Calculated properties

At the r2SCAN level, Lu2MgO4 (Fd-3m) shows a heat of formation of -3.48 eV/atom.
According to PET-MAD-S 1.6 (machine-learned potential), N4TiW3 (Pm) has a heat of formation of -0.56 eV/atom.
According to HSE06, O6Ra2SnZr (Fm-3m) has a heat of formation of -2.76 eV/atom.
According to revTPSS, AlNbO4 (P2/c) (remark: doubtful: it includes the strain energy of another functional's geometry) has a heat of formation of -2.70 eV/atom.
According to r2SCAN, ordered Cs0.5Rb0.5Li2Bi (Pmm2) has a heat of formation of -0.61 eV/atom.
At the r2SCAN level, Si2Ta2Ti (P4/mbm) shows a heat of formation of -0.73 eV/atom.
According to LDA, InGaAl2Sb4 (Amm2) has a heat of formation of -0.15 eV/atom.
At the SG4 level, Cs2KLaI6 (Fm-3m) shows a heat of formation of -1.59 eV/atom.
According to AM05, BaGa2GeIn (Imm2) has a heat of formation of -0.39 eV/atom.
According to r2SCAN, O3ScV (R3c) has a heat of formation of -3.22 eV/atom.
According to PBEsol, AuCuGeHgS4 (I-4) has a heat of formation of -0.23 eV/atom.
According to MACE-MPA-0 (machine-learned potential), Ba2HfZrSi2O10 (P-1) has a heat of formation of -3.28 eV/atom.
Experiment gives Na2Se (Fm-3m) a formation enthalpy of -342 kJ/mol (298 K, thermochemical tables). At the PBEsol level, antifluorite Na2Se (Fm-3m) shows a heat of formation of -1.04 eV/atom.
According to SevenNet-l3i5+D3(BJ) (machine-learned potential), Ba2FO3Sc (P4/nmm) has a heat of formation of -3.35 eV/atom.
At the HSE06 level, HfAuCu (P4/nmm) shows a heat of formation of -0.31 eV/atom.
At the SevenNet-0 (machine-learned potential) level, Co3Rh2Ta3 (Amm2) shows a heat of formation of -0.31 eV/atom.
At the PET-OMat-S (machine-learned potential) level, In5PAsSb3 (R3m) shows a heat of formation of -0.12 eV/atom.
According to PBEsol, KLaF4 (P4/mmm) has a heat of formation of -3.72 eV/atom.
At the rVV10 level, ordered HfSeTe0.25S0.75 (P3m1) shows a heat of formation of -1.36 eV/atom.
In the lab, O2Zn (Pa-3) shows a formation enthalpy of -300 kJ/mol, or -1.04 eV/atom. At the SCAN+rVV10 level, cubic O2Zn shows a heat of formation of -0.99 eV/atom.
At the PET-OMat-S+D3(BJ) (machine-learned potential) level, C3Sn5 (I-42m) shows a heat of formation of 0.80 eV/atom.
According to r2SCAN, Pb7S8Sn (P4/mmm) has a heat of formation of -0.65 eV/atom.
According to r2SCAN+SOC, Ti2Ge (P4/nmm) has a heat of formation of -0.65 eV/atom.
According to LDA, AsHgLaO (P4/nmm) (remark: doubtful: it includes the strain energy of another functional's geometry) has a heat of formation of -1.83 eV/atom.